| crystal | symmetry | system | method | remark | result | expt. |
|---|---|---|---|---|---|---|
| GdHgAsO | P4/nmm | - | LDA+U+SOC | - | highest spin moment of any atom 6.818 μ_B; maximum magnitude of the site-projected orbital moment 0.015 μ_B | - |
| CuSnF6 | I4/m | - | DFT-r2SCAN | - | highest spin moment of any atom 0.823 μ_B | - |
| KRhF6 | R-3 | (10-10) biaxial strain, ε = +1% | DFT-r2SCAN | - | highest spin moment of any atom 1.260 μ_B; strain energy E_s -0.348 meV/atom; half-trace of the in-plane stress tensor (compression negative) 0.332 GPa | - |
| MnFe2MgN | P4/mmm | -1% biaxial strain in the (001) plane | sX-LDA | - | highest spin moment of any atom 3.936 μ_B | - |
| Na2CoF2Cl2 | C2/m | uudd state | DFT-HSE06 | - | highest spin moment of any atom 2.708 μ_B; total energy relative to the calculation initialised with parallel magnetic moments -0.139 meV per Co atom | - |
| MnN2O2 | P-3m1 | - | TASK | - | highest spin moment of any atom 3.265 μ_B | - |
| H6VO3F3 | R3m | at 1.5 GPa | v2-sregTM | - | highest spin moment of any atom 1.823 μ_B | - |
| CrCo2PdN | P4/mmm | uniaxial [001] strain of +2.4% | HSE03 | - | highest spin moment of any atom 3.222 μ_B | - |
| TlNiAlF6 | P312 | (0001) biaxial strain, ε = +3.6% | PBEsol+SOC | - | highest spin moment of any atom 1.676 μ_B; maximum magnitude of the site-projected orbital moment 0.189 μ_B | - |
| CdMnTe2 | Cm | (001) biaxial strain, ε = +1% | DFT (LDA) | - | highest spin moment of any atom 4.652 μ_B | - |
| TiCoNiAl | F-43m | - | DFT-PBEsol | doubtful | highest spin moment of any atom 0.489 μ_B | - |
| DyMoO4 | I4_1/amd | - | HISS | - | highest spin moment of any atom 4.936 μ_B | - |
| CrBiO3 | Pm-3m | on the lattice of TiBiO3 | TASK | - | highest spin moment of any atom 2.929 μ_B | unstrained CrBiO3 (monoclinic distorted perovskite, C2/c): ordered moment = 2.55 μB (powder, for Cr, neutron diffraction) |
| CsFeI2Br | C2/m | spins parallel | mTASK | - | highest spin moment of any atom 3.637 μ_B | - |
| CsErSe2 | R-3m | on the lattice of CsErS2 | DFT-PBEsol | - | highest spin moment of any atom 2.722 μ_B | - |
| Mg3Dy | Fm-3m | - | DFT-PBEsol | not the ground state | highest spin moment of any atom 4.593 μ_B | - |